rhombohedral silver bismuth selenide in R-3m, [0001] axis strained uniaxially by -1.5% | HSE06@PBE | calculated bandgap energy: 0.68 eV; vs lab value: unstrained AgBiSe2 (P-3m1): band gap 0.6 eV (at an unstated temperature)
Nb5Ta2P7 in C2/m | DFT-PBEsol | ρ_calc: 7.782 g/cm3 | mean NN distance: 2.477 Å | lattice parameter along the a axis: 11.73 Å | length of lattice vector b: 3.430 Å | c: 11.18 Å | conventional unit-cell parameter β: 98.19 deg
antimony telluroiodide in P2_1/c | rev-vdW-DF2 | volume: 39.2 A^3/atom; vs lab value: SbTeI (C2/m): volume 34.63 Å³/atom (diffraction)
TiZrN2 in R-3m | revPBE | E_form: -1.76 eV atom⁻¹
Ta2WMoS8 in Cm | DFT (LDA) | density of electronic states g(E) within roughly 0.4 eV on either side of the Fermi level: 0.413 states/eV per atom
MoWTaP3 in R3 | DFT-PBEsol | density of electronic states g(E) within roughly 0.2 eV on either side of the Fermi level: 0.502 states/eV per atom
CrMo3N4 in C2/m, [0001] axis strained uniaxially by +1.5% | hybrid DFT (HSE06) | calculated bandgap energy: 0.00 eV
TaWCSi in R3m, -1% biaxial strain in the (0001) plane | DFT (r2SCAN) | density of electronic states g(E) within roughly 0.2 eV on either side of the Fermi level: 0.688 states/eV per atom | mean Fermi speed: 4.372 10⁵ m/s
WVC in P3m1 | DFT-PBEsol | density of electronic states g(E) within roughly 0.2 eV on either side of the Fermi level: 0.471 states/eV per atom | mean Fermi speed: 4.893 10⁵ m/s
Sr3VMoO7 in I4mm | WC | magnetization M: 0.05 μ_B/atom
Cu10HfSr in P6/mmm, +0.75% isotropic strain within the (10-10) plane | DFT-PBEsol | volume: 14.3 A^3/atom
SnGeSi4N8 in Pm, +1.5% biaxial strain in the (001) plane | HSE06@PBE | calculated bandgap energy: 3.92 eV
In6Mn6Dy in Immm | DFT-PBE | E_form: 0.06 eV atom⁻¹
CaMn2SbBi in P3m1 | DFT-PBEsol (remark: doubtful) | density of electronic states g(E) within roughly 0.2 eV on either side of the Fermi level: 0.325 states/eV per atom
trigonal cesium antimony chloride in P321 | DFT-PBEsol | direction-averaged hole mass mh (harmonic mean): 0.905 m_e
Ta2PdS4Se2, freestanding sheet | DFT-PBEsol | lattice parameter along the a axis: 3.268 Å | length of lattice vector b: 18.23 Å | mean NN distance: 2.420 Å | thickness d from the bottommost to the topmost atom: 3.811 Å
HfSSe, freestanding sheet | DFT-PBEsol | CBM depth below vacuum: 5.22 eV
In3BAs4 in Pm, [010] axis strained uniaxially by +3% | DFT-PBE | strain energy: 4.536 meV per atom | tension-positive uniaxial stress: 1.926 GPa
Nb3Ta3C4 in P3m1 | DFT (r2SCAN) | ρ_calc: 10.82 g/cm3 | mean NN distance: 2.178 Å | lattice parameter along the a axis: 3.162 Å | c: 15.40 Å | d_avg (Ta site to first-shell neighbours): 2.233 Å
CuCdO2 in P4/nmm, on the lattice of CuZnO2 | DFT-PBE | density of electronic states g(E) within roughly 0.4 eV on either side of the Fermi level: 0.424 states/eV per atom
Ni3TiLi4O8 in C2/m | PBE+U | volume: 8.9 A^3/atom
Cu2NiPt in C2/m, -1.5% isotropic strain within the (010) plane | PET-OMat-S (machine-learned potential) | strain energy: 5.668 meV per atom | ⟨σ∥⟩ (tension positive): -4.840 GPa
wurtzite silicon carbide, initially wurtzite | PET-MAD-S 1.6 (machine-learned potential) | Debye temperature (elastic): 1099 K; vs lab value: SiC (phase not stated): Debye temperature 1150 K (300 K)
LaBiAl2O6 in R32 | PBE+D3(BJ) | calculated minimum direct band gap: 2.757 eV
Na4BrCl3 in Pm-3m, +1.5% isotropic strain within the (001) plane | r2SCAN+D3(BJ) | volume: 23.0 A^3/atom
hexagonal GST-147, +1% isotropic strain within the (0001) plane | rVV10 | lattice parameter along the a axis: 4.421 Å | c: 23.69 Å | ρ_calc: 6.016 g/cm3 | mean NN distance: 3.084 Å | minimum first-shell coordination distance d_min of Ge: 3.070 Å | largest Ge–ligand distance in the first coordination shell: 3.070 Å; vs lab value: unstrained GeSb4Te7 (hexagonal, P-3m1): a = 4.21, c = 23.65 Å; unstrained GeSb4Te7 (trigonal, P-3m1): density 6.503 g/cm³ (calculated from lattice parameters)
Sn2SbVO6 in Pmm2 | DFT-PBE (remark: doubtful: it includes the strain energy of another functional's geometry) | E_form: -1.35 eV atom⁻¹
NiPtMn2 in P4/mmm | DFT-PBEsol (remark: not the ground state; without LO-TO splitting) | highest optical phonon frequency at Γ: 280 cm^-1
Pd2InSb in Pmma, +2% biaxial strain in the (010) plane | DFT-PBE | lattice parameter along the a axis: 5.739 Å | length of lattice vector b: 4.053 Å | c: 7.250 Å | ρ_calc: 8.851 g/cm3 | mean NN distance: 2.770 Å | minimum first-shell coordination distance d_min of Sb: 2.762 Å
TaZrSi2 in P4/mmm | DFT (r2SCAN) | density of electronic states g(E) within roughly 0.2 eV on either side of the Fermi level: 0.483 states/eV per atom | mean Fermi speed: 5.006 10⁵ m/s
Al5V in R-3c | PET-MAD-S 1.6 (machine-learned potential) | lowest zone-centre optic mode frequency (negative when imaginary): 160.3 cm^-1
ceria (CeO2) in Fm-3m | DFT-PBEsol | lattice parameter along the a axis: 5.398 Å | ρ_calc: 7.269 g/cm3 | mean NN distance: 2.337 Å | minimum first-shell coordination distance d_min of O: 2.337 Å | largest O–ligand distance in the first coordination shell: 2.337 Å; vs lab value: a = 5.408 Å (fluorite, powder X-ray diffraction), density 7.13 g/cm³ (cubic, polycrystal, 294 K)